crystal; space group; case; functional; atomic volume [Å3/atom]; measured
Se₂Sn₃Te; P3̄m1; (0001)-plane biaxial strain: +1.5%; PBEsol; 28.0; -
Ba3Zr3In2C2; P-4m2; -; r2SCAN; 26.0; -
ordered ReS₁.₅Se₀.₅; P3m1; -; rev-vdW-DF2; 18.2; -
NbO₄V; I4̄m2; NM calculation; PBEsol; 10.8; -
CPbY₃; Pm3̄m; -; PBE; 23.8; -
Zr2TiSnTe8; P2/m; +1% uniaxial strain along [100]; PBE+D3(BJ); 28.9; -
InGaSeTe; R3m; -3% biaxial strain in the (0001) plane; PET-OMAD-S+D3(BJ) (machine-learned potential); 26.4; -
Ge₂RuSi₂Zr; C2; under uniaxial strain of -3% in the [010] direction; PBE; 15.6; -
Cu₂GePbS₄; I4̄; -; PET-MAD-S 1.6 (machine-learned potential); 21.7; -
Zr3N; R-3c; -2.25% biaxial strain in the (0001) plane; PET-OMAD-S (machine-learned potential); 17.0; -
ordered Hf₀.₇₅Zr₀.₂₅O₂; P4̄2m; (001)-plane biaxial strain: +1%; PBE; 11.4; -
K₃NaO₈S₂; P3̄m1; 10 GPa; PBE; 12.6; K3NaO8S2 (P-3m1) at ambient pressure: volume = 14.59 Å³/atom (diffraction)